With PW91, we obtain for ZnLu2S4 [Fd-3m] a hole conductivity effective mass (directional harmonic mean) of 0.413 m0.
With PBEsol, we obtain for layered LiCoO2 [R-3m] (+1.5% uniaxial strain along [0001]) (remark: without LO-TO splitting) a highest optical phonon frequency at Γ of 582 cm-1. When unstrained LiCoO2 (rhombohedral layered, R-3m) is measured, the highest zone-centre phonon is 595 cm⁻¹ (Raman spectroscopy).
With non-SCC DFTB (tight binding), we obtain for orthorhombic tridymite (silica) [C222₁, #20] (+1% biaxial strain in the (001) plane) a lowest zone-center optical phonon frequency (negative if imaginary) of 55.36 cm-1.
With PBEsol, we obtain for lanthanum boride (LaB₂) [P6/mmm, #191] (+3% biaxial strain in the (11-20) plane) a calculated VBM–CBM gap of 0.00 eV.
Calculations on GeSi₂O₆ [C222, #21] (-1% uniaxial strain along [001]) with LDA yield a calculated minimum direct energy gap of 4.680 eV.
Calculations on tungsten vanadium sulfide (WVS₄) [P-6m2, #187] (-2% biaxial strain in the (0001) plane) with PBE+D3(BJ) yield an average DOS within approximately ±0.2 eV of the Fermi level of 0.345 states/eV per atom, a spin polarisation in the vicinity of the Fermi level of -22.68 %, a largest single-site spin moment (m_max) of 0.584 Bohr magnetons, a strain energy of 11.96 meV/atom and an average in-plane stress (tensile positive) of -5.636 GPa.
Calculations on magnesium cadmium zinc oxide (MgCdZn₄O₆) [P2/m, #10] (+1.6% biaxial strain in the (001) plane, other dimensions held) with PBEsol yield a conduction-band effective mass of 0.17 m0.
Calculations on TiCu intermetallic [P-6m2, #187] (-2.4% biaxial strain in the (0001) plane) with PBEsol yield a lowest zone-center optical phonon frequency (negative if imaginary) of 120.4 cm-1.
Calculations on Ir₄GeSi [R-3m, #166] with PBEsol yield an average DOS within approximately ±0.2 eV of the Fermi level of 0.865 states/eV per atom.
Calculations on Pd₂GeSi [P2₁/m, #11] with LDA yield an average DOS within approximately ±0.2 eV of the Fermi level of 0.285 states/eV per atom.
Calculations on Zr6CoAl2 [P-62m] (+3% uniaxial strain along [11-20]) with PBEsol yield a volume per atom of 19.7 Å3/atom.
With PBE, we obtain for SnSi₇C₈ [P3m1, #156] (+4.5% shear strain between [11-20] and [0001]) an average distance from each atom to its closest neighbor of 1.905 Å, a smallest first-neighbour distance of carbon of 1.856 Å and a longest C–neighbour distance in the first coordination sphere of 2.063 Å.